crystal	symmetry	observed	theory	result
metatelluric acid	#4	-	r2SCAN+rVV10	computed lowest direct bandgap 2.88 eV
Li3MgTaO5	#2	-	HSE06	computed lowest direct bandgap 5.93 eV
Ba2AcBiO6	#225	-	r2SCANh	computed lowest direct bandgap 4.08 eV; density ρ 7.48 g/cm^3; formation energy with respect to competing phases 50 meV per atom
RbSb	#19	band gap = 0.88 eV	PBE	computed lowest direct bandgap 0.55 eV
Mn2UO6	#12	-	r2SCAN+U	computed lowest direct bandgap 1.63 eV
TlMnO(OH)3	C2	-	r2SCAN+U+rVV10	computed lowest direct bandgap 1.08 eV
cesium aluminum chloride	#88	-	HSE06	computed lowest direct bandgap 6.93 eV
Rb3OCl	#167	-	HSE06	computed lowest direct bandgap 1.82 eV
gamma-magnesium orthogermanate	-	Mg2GeO4 (spinel, Fd-3m): optical gap = 5.1 eV (film, spectroscopic ellipsometry)	HSE06	computed lowest direct bandgap 5.22 eV
lutetium oxychloride	#166	-	HSE06	computed lowest direct bandgap 6.37 eV
Li2ZnGeSe4	#82	Li2ZnGeSe4 (Pc): band gap = 2.5 eV (powder, diffuse reflectance)	HSE06	computed lowest direct bandgap 2.95 eV
Ba2YBiO6	R-3	-	r2SCANh	computed lowest direct bandgap 3.75 eV; density ρ 7.06 g/cm^3; formation energy with respect to competing phases -96 meV per atom
Sr2ZnO2Br2	#11	-	HSEsol	computed lowest direct bandgap 3.90 eV; density ρ 4.12 g/cm^3; formation energy with respect to competing phases 142 meV per atom
AuTeCl	#14	-	HSE06	computed lowest direct bandgap 1.58 eV
SrFeScO4	#2	-	r2SCAN+U+rVV10	computed lowest direct bandgap 2.62 eV
LuAsO4	I41/amd	-	r2SCANh	computed lowest direct bandgap 5.80 eV; density ρ 6.94 g/cm^3; formation energy with respect to competing phases -225 meV per atom
NaBr2	#166	-	HSE06	computed lowest direct bandgap 2.91 eV
KLiSe	#129	-	HSE06	computed lowest direct bandgap 3.56 eV
ZnPo	F-43m	density = 7.2 g/cm³ (sphalerite)	HSEsol	computed lowest direct bandgap 0.45 eV; density ρ 7.36 g/cm^3; formation energy with respect to competing phases -320 meV per atom
Ag2TeI4	#136	-	HSE06	computed lowest direct bandgap 2.04 eV
LiAgIn2Po4	#7	-	HSE06	computed lowest direct bandgap 0.68 eV
TlScTe2	#166	-	HSE06	computed lowest direct bandgap 1.08 eV
LiTlO2	#141	-	HSE06	computed lowest direct bandgap 2.51 eV
Mg4Co2GeO8	#129	-	r2SCAN+U	computed lowest direct bandgap 3.44 eV